{"compound": "monoclinic Pb₂MgBr₅Cl", "space_group": "Cm", "method": "DFT-PBEsol", "mean atomic volume [Å³/atom]": 30.3}
{"compound": "SrZnSi", "space_group": "P63/mmc", "method": "r2SCAN+D4", "mean atomic volume [Å³/atom]": 23.6}
{"compound": "hexagonal Rh₃Ru", "space_group": "P6̄m2", "method": "DFT-PBEsol", "mean atomic volume [Å³/atom]": 13.5}
{"compound": "orthorhombic AgPdZr₄", "space_group": "Cmmm", "method": "DFT-HSE06", "mean atomic volume [Å³/atom]": 20.7}
{"compound": "cubic CoFe₂Ge", "space_group": "F4̄3m", "method": "revTPSS", "mean atomic volume [Å³/atom]": 11.2}
{"compound": "KH2PO3S", "space_group": "Cm", "method": "DFT-r2SCAN", "mean atomic volume [Å³/atom]": 14.2, "experiment": "volume = 14.40 Å³/atom (293 K, diffraction)"}
{"compound": "tetragonal RhCuMo₂", "space_group": "I4/mmm", "method": "DFT (LDA)", "mean atomic volume [Å³/atom]": 13.6}
{"compound": "triclinic Zn₂Au₈ScHf", "space_group": "P1̄", "method": "DFT (LDA)", "mean atomic volume [Å³/atom]": 16.5}
{"compound": "rhombohedral BiSr₂SbO₆", "space_group": "R3̄", "method": "vdW-DF", "mean atomic volume [Å³/atom]": 16.1}
{"compound": "Sr2PtSe", "space_group": "P4/mmm", "method": "DFT-r2SCAN", "mean atomic volume [Å³/atom]": 30.0}
{"compound": "KSbSe2", "space_group": "R-3m", "method": "MS0", "mean atomic volume [Å³/atom]": 29.6, "experiment": "KSbSe2 (P-1): volume = 30.48 Å³/atom (diffraction)"}
{"compound": "tetragonal HfTi₃CN₃", "space_group": "P4/mmm", "method": "DFT-HSE06", "mean atomic volume [Å³/atom]": 10.1}
{"compound": "hexagonal CuPtMo", "space_group": "P6̄m2", "method": "r2SCAN+SOC", "mean atomic volume [Å³/atom]": 14.0}
{"compound": "orthorhombic Ti₅Ge", "space_group": "Cmmm", "method": "PET-OMat-S (machine-learned potential)", "mean atomic volume [Å³/atom]": 16.5}
{"compound": "KAgF6", "space_group": "R-3m", "system": "at 1.5 GPa", "method": "DFT-PBEsol", "mean atomic volume [Å³/atom]": 14.3}
{"compound": "monoclinic ordered La₃As₁.₅P₀.₅", "space_group": "Cm", "method": "DFT-PBEsol", "mean atomic volume [Å³/atom]": 32.0}